Simulation summary

## AuSn2Sb (R3m), (11-20) face, slab thickness = 6.2 Å
DFT-PBEsol results
E_vac − E_F: 4.27 eV

## Cd4HgZnTe6 (Cm), neutral Zn_Te (site 5 of 6), pure-element reservoirs, 36-atom supercell
DFT-r2SCAN results
defect formation enthalpy ΔH_f: 2.75 eV

## Pd4In3Al (R3), neutral V_Al, supercell size: 32 atoms
DFT-r2SCAN results
density of electronic states g(E) within roughly 0.4 eV on either side of the Fermi level: 0.364 states/eV per atom

## LiN3 (R-3m), (11-20) surface, 4.9 Å film
DFT-PBEsol results
electron affinity: 2.28 eV

## Pt4Pd3Al (C2/m), Tl_Al, 1/4 substitution
DFT-HSE06 results
remark: doubtful: it includes the strain energy of another functional's geometry
ΔE_sub: 2.84 eV

## Cd2OSe (Pnma)
DFT-r2SCAN results
unit-cell parameter a: 6.099 Å
unit-cell edge length b: 3.807 Å
c lattice constant: 14.00 Å

## demicheleite-(Cl) (BiSCl), Mg_Bi, dopant: Mg, 25%
r2SCAN+D3(BJ)+SOC results
calculated largest E_g near the Fermi energy: 0.875 eV
calculated gap between the highest occupied and lowest unoccupied levels: 0.211 eV
experiment: undoped BiSCl (Pnma): band gap = 1.89 eV (experimental value quoted from Springer Materials)

## HfO2 (Pca2_1), Pb_Hf, 1/8 substitution
DFT (LDA) results
calculated largest E_g near the Fermi energy: 2.206 eV
calculated gap between the highest occupied and lowest unoccupied levels: 2.206 eV
experiment: undoped HfO2 (phase not stated): band gap = 5.8 eV

## Ag2SnSbTe4 (P2/m), Bi_Sb, 1/4 substitution
DFT-PBEsol results
ΔE_sub: -0.17 eV

## Ba2HfOS3 (Immm), P substituting for S (next to 1 Hf), 1 in 15
r2SCAN+rVV10 results
total spin moment per cell: 1 μ_B
largest atomic spin magnetic moment: 0.550 μ_B

## HfNb5C4 (C2/m), (100) face, slab thickness = 19.9 Å
DFT-HSE06 results
density of electronic states g(E) within roughly 0.2 eV on either side of the Fermi level: 0.348 states/eV per atom

## 3R-GaSe, Mo_Se (site 2 of 2), 1/14 substitution
rVV10 results
remark: doubtful: the moment doesn't fit the electron count, so bands are partly filled on this k-mesh
total spin moment per cell: 2.294 μ_B
largest atomic spin magnetic moment: 1.914 μ_B

## TaNi8 (I4/mmm), Fe_Ni (next to 11 Ni and 1 Ta), 1/24 substitution
DFT-r2SCAN results
unit-cell parameter a: 7.556 Å
c lattice constant: 3.535 Å
⟨d⟩ from the doped site to its 12 NNs: 2.504 Å
volume change per atom: 0.545 %

## In6GaP7 (P1), S_P (site 2 of 4), 1/14 substitution
mBEEF results
calculated largest E_g near the Fermi energy: 1.016 eV
calculated gap between the highest occupied and lowest unoccupied levels: 0.000 eV

## SiGe (P1), neutral Si vacancy (site 1 of 7), 28-atom cell
DFT-r2SCAN results
remark: doubtful: a label or description may not fit the structure that was computed
avg. 1NN radial relaxation around the defect (+ outward, − inward): -0.555 Å

## PrAgSb2 (P4/nmm), (101) face, slab thickness = 8.0 Å
PET-OMat-S (machine-learned potential) results
specific surface energy: 0.72 J m⁻²

## NbCoP (P31m), neutral V_Nb, pure-element reservoirs, 27-atom supercell
AM05 results
remark: doubtful: it includes the strain energy of another functional's geometry
defect formation enthalpy ΔH_f: 2.04 eV

## Ti4VPd3 (P4/mmm)
DFT-r2SCAN results
density of electronic states g(E) within roughly 0.2 eV on either side of the Fermi level: 1.057 states/eV per atom

## RuAsTe (P2_1/c), (001) face, slab thickness = 8.8 Å
DFT-PBEsol results
calculated band-gap energy: 0.00 eV

## Ca2SnO4 (Pbam)
r2SCAN+rVV10 results
volume: 12.9 Å^3/atom
experiment: volume = 13.02 Å³/atom (diffraction)

## Ba2AuInO4 (P4/mmm), neutral In_Au, supercell size: 32 atoms
MN15-L results
calculated largest E_g near the Fermi energy: 0.434 eV
calculated gap between the highest occupied and lowest unoccupied levels: 0.241 eV

## Ta3W2 (I4/mmm), neutral V_Ta (8-fold site), 25-site supercell, μ_W at the W-rich limit
PET-OMat-S (machine-learned potential) results
defect formation enthalpy ΔH_f: 4.93 eV

## Sc2ZrIn (I4/mmm)
DFT (LDA) results
calculated band-gap energy: 0.00 eV

## tetragonal GeO2, Te_Ge, dopant: Te, 25%
DFT-HSE06 results
calculated largest E_g near the Fermi energy: 1.178 eV
calculated gap between the highest occupied and lowest unoccupied levels: 1.178 eV
experiment: undoped GeO2 (rutile, P42/mnm): band gap = 4.68 eV (10 K, optical absorption)

## InGa3Al2As6 (P1), neutral Li_i, supercell size: 36 atoms
DFT-HSE06 results
calculated largest E_g near the Fermi energy: 1.579 eV
calculated gap between the highest occupied and lowest unoccupied levels: 0.000 eV

## Mg2Rh (P-62m), (10-10) face, slab thickness = 19.4 Å
DFT-HSE06 results
E_vac − E_F: 3.70 eV

## Au2Ag (Pnma)
r2SCAN+SOC results
density of electronic states g(E) within roughly 0.4 eV on either side of the Fermi level: 0.260 states/eV per atom

## Sr2TiRuO6 (Fm-3m), neutral Sr vacancy, 40-atom cell
PBEsol+DMFT results
largest local d moment surviving at long times in the paramagnet: 1.868 μ_B
max. d-shell μ_inst: 2.278 μ_B

## RaAg2SnS4 (I222), neutral Sn_S, pure-element reservoirs, 32-atom supercell
DFT-HSE06 results
remark: doubtful: it includes the strain energy of another functional's geometry
defect formation enthalpy ΔH_f: 3.35 eV

## SrCaIn2Al2Te4Se4 (P2)
PET-MAD-S 1.6+D3(BJ) (machine-learned potential) results
volume: 30.5 Å^3/atom

## Co9B2Ge4 (I-42m)
PBEsol+DMFT results
largest local d moment surviving at long times in the paramagnet: 0.283 μ_B
max. d-shell μ_inst: 1.427 μ_B

## Ti2WMoC3 (P1)
HISS results
density of electronic states g(E) within roughly 0.4 eV on either side of the Fermi level: 0.265 states/eV per atom